Computed values

Within r2SCAN, tetragonal PbIr4W (I4/mmm) is found to have a mean atomic volume of 17.9 A^3/atom.
tetragonal AlZn6Mg8CuTe16 (I-42m) was studied in r2SCAN, where its mean atomic volume equals 31.0 A^3/atom.
As measured, Sn2P2Se6 (P21/c) has a volume of 25.23 Å³/atom (diffraction). Within r2SCAN+rVV10, rhombohedral Sn2P2Se6 (R-3) is found to have a mean atomic volume of 27.3 A^3/atom.
Within r2SCAN+U, triclinic Mo7Ta16CuO48 (P1) is found to have a mean atomic volume of 11.9 A^3/atom.
trigonal ScSe2 (P-3m1) was studied in r2SCAN+rVV10, where its mean atomic volume equals 24.5 A^3/atom.
In experiments on SnZrNi2 (Fm-3m), the volume is 15.38 Å³/atom (diffraction). Within r2SCAN, Heusler SnZrNi2 is found to have a mean atomic volume of 15.4 A^3/atom.
tetragonal W2Y2O7 (I41/a) was studied in r2SCAN+U, where its mean atomic volume equals 12.5 A^3/atom.
trigonal Au2Pt (P-3m1) was studied in r2SCAN, where its mean atomic volume equals 16.7 A^3/atom.
pyrochlore Sn2Sm2O7 was studied in r2SCAN, where its mean atomic volume equals 13.2 A^3/atom.
monoclinic SnCu2K2O4 (C2/c) was studied in r2SCAN, where its mean atomic volume equals 19.7 A^3/atom.
Within r2SCAN, orthorhombic VTi2N3 (Immm) is found to have a mean atomic volume of 9.3 A^3/atom.
As measured, BaSi2O2N2 (Pbcn) has a volume of 13.27 Å³/atom (diffraction). Within r2SCAN, monoclinic BaSi2O2N2 (P21/c) is found to have a mean atomic volume of 13.7 A^3/atom.